tetragonal SnSi4Ge5 in I-4 (+1% [001] uniaxial strain, lateral dimensions fixed) was studied in GFN1-xTB (tight binding) (remark: doubtful), where its electron effective mass equals 0.29 m₀.

Within BLYP, BaSrZr2O6 in Amm2 is found to have an electron effective mass of 0.55 m₀.

Within DFT-PBE, orthorhombic Ta3TiC4 in Pmmm (under uniaxial strain of +3% in the [010] direction) is found to have a strain-induced change in total energy of 18.53 meV per atom and an applied uniaxial stress (σ > 0 for tension) of 17.40 GPa.

Within PET-MAD-S 1.6+D3(BJ) (machine-learned potential), rhombohedral In6AlAs7 in R3m is found to have a lowest optical phonon frequency at Γ (imaginary shown as negative) of 24.73 cm-1.

Within DFT-PBEsol, a 2D sheet of CoCl2 (-0.75% uniaxial strain along the shortest lattice vector) is found to have a net magnetic moment μ of 1.00 μB/atom.

2H-AuAlO2 in P63/mmc was studied in DFT-r2SCAN, where its computed band gap Eg equals 1.05 eV.

Ti2VCN2 in C2/m was studied in DFT-PBEsol, where its near-Fermi-level density of states (DOS, window half-width ≈ 0.4 eV) equals 0.433 states/eV per atom.

Within DFT-PBEsol, brunogeierite (GeFe2O4) ((111)-plane biaxial strain: +0.75%) is found to have a V/N of 10.4 Å³/atom. As measured, unstrained GeFe2O4 (Fd-3m) has a volume of 10.63 Å³/atom (diffraction).

Within DFT-PBE, a sheet of Ge2PtS3Se3 (+0.5% biaxial strain in its plane) (remark: doubtful) is found to have a valence band maximum below the vacuum level of 5.57 eV.

Within DFT-PBE, tetragonal TiTa in P4/mmm is found to have a V/N of 17.9 Å³/atom.

Within DFT-PBEsol, Ag2CdGeSe4 in Aem2 is found to have a V/N of 25.7 Å³/atom.

A 2D sheet of GeSb2Te4 was studied in DFT (LDA), where its lowest optical phonon frequency at Γ (imaginary shown as negative) equals 36.43 cm-1.

Within PW91, orthorhombic FeCoMnNi in Pmmm (remark: doubtful: it includes the strain energy of another functional's geometry) is found to have an E_f of 0.09 eV atom⁻¹.

trigonal ZrMoN2 in P-3m1 ((11-20)-plane biaxial strain: +1.5%) was studied in r²SCAN+D3(BJ), where its near-Fermi-level density of states (DOS, window half-width ≈ 0.2 eV) equals 0.294 states/eV per atom, its strain-induced change in total energy equals 9.323 meV per atom and its average in-plane stress (σxx + σyy)/2 (tensile > 0) equals 8.966 GPa.

rhombohedral Sc2InGaO6 in R3 ((0001)-plane biaxial strain: -2.4%) was studied in SevenNet-l3i5 (machine-learned potential), where its V/N equals 11.5 Å³/atom.

Within DFT (LDA), monoclinic Zr2Ti2NbN5 in C2/m ((001)-plane biaxial strain: -1%) is found to have a near-Fermi-level density of states (DOS, window half-width ≈ 0.2 eV) of 0.391 states/eV per atom.